LiCa2Si3 (Pnnm): theory against experiment

Volume: calculated: r²SCAN 21.5 Å³/atom | expt.: 21.59 Å³/atom (diffraction)